First-principles data

At the DFT (PBE) level, LiAsO2 in #166 shows a mean electron effective mass of 0.41 m_e.
At the HSE06 hybrid DFT level, SnZrS4 in #156 (on the lattice of TiSnS4) shows a calculated smallest direct gap of 2.100 eV.
According to r2SCAN+rVV10, PbS in P63/mmc (started as wurtzite) has an energy relative to the rocksalt structure of 155.9 meV/atom.
At the r2SCAN meta-GGA level, GaMo2C MAX phase (+1.2% biaxial strain in the (0001) plane) shows a calculated band gap of 0.0 eV. Experiment gives unstrained GaMo2C (MAX phase, P63/mmc) a band gap of 0 eV (a metal, no gap).
At the GFN1-xTB (tight binding) level, GeSi5 in #51 shows a mean electron effective mass of 0.35 m_e.
At the LAK level, Mn2ZrTiO6 in R3 (remark: doubtful: it includes the strain energy of another functional's geometry) shows a formation energy of -2.9 eV/atom.
According to DFT (PBEsol), AlGaInAs3 in #156 has a lattice constant a of 4.106 Å, a lattice constant c of 10.09 Å, a density of 4.918 g/cm³ and a mean distance to the nearest neighbour of 2.481 Å.
According to GFN1-xTB (tight binding), AlIn3P4 in #160 (+1% biaxial strain in the (0001) plane) has a volume of 25 Å³/atom.
At the DFT (PBEsol) level, FePt in #187 shows a formation energy of -0.1 eV/atom. Experiment gives FePt (P4/mmm) a formation enthalpy of -45.9 kJ/mol (give or take 0.02).
According to optB88-vdW, MoW3S4Se4 in #25 has a calculated smallest direct gap of 1.029 eV.
According to SevenNet-0 (machine-learned potential), GaAl5N4As2 in #157 has a volume of 15 Å³/atom.
According to GFN1-xTB (tight binding), 4H-Si in P63/mmc has a volume of 22 Å³/atom. Experimentally, Si (Fd-3m) has a volume of 20.02 Å³/atom (298 K, diffraction).
At the r2SCAN meta-GGA level, an atomically thin sheet of GaSe (+2.4% biaxial strain in its plane) shows an ionization energy of 5.9 eV.
At the r2SCAN meta-GGA level, HfMg4SiO8 in #12 (at 4 GPa) shows a mean electron effective mass of 0.47 m_e.
According to DFT (PBEsol), NiZnGa2 in P-3m1 (at 6 GPa) (remark: without LO-TO splitting) has a highest zone-center phonon frequency of 304 cm-1.
According to r2SCAN+SOC, SnZnP2 in #115 has a volume of 23 Å³/atom.
At the DFT (PBEsol) level, Ti2VMn2Zn3 in Amm2 (+2% biaxial strain in the (001) plane) (remark: doubtful) shows a lattice constant a of 3.025 Å, a lattice constant b of 5.959 Å, a lattice constant c of 12.18 Å, a density of 6.850 g/cm³, a mean distance to the nearest neighbour of 2.542 Å and a shortest distance from Ti to its first shell of neighbours of 2.659 Å.
At the mBJ level, LiFeS2O8 in C2/m (+1.5% biaxial strain in the (100) plane) shows a net magnetic moment of 0.4 μB/atom.
At the HSE06@PBE level, GaAlAsP in #25 (-1.2% biaxial strain in the (010) plane) shows a calculated band gap of 2.0 eV.
According to DFT (PBE), Ga2SrLi2 in #139 (+2% biaxial strain in the (001) plane) has a lowest optical phonon at the zone centre (negative if imaginary) of 77.78 cm⁻¹.
At the Tersoff (force field) level, Ge3Si2 in R-3m (+1.2% biaxial strain in the (0001) plane) shows a volume of 22 Å³/atom.
At the DFT (PBE) level, Ga3AlSb4 in #156 (at 2 GPa) shows a volume of 29 Å³/atom.
At the DFT (PBE) level, VTaN2 in #174 (at 4.5 GPa) shows a change in volume of -1.525 %.
At the r2SCAN meta-GGA level, Cd2STe in #156 (+3% biaxial strain in the (0001) plane) (remark: without LO-TO splitting) shows a highest zone-center phonon frequency of 250 cm-1.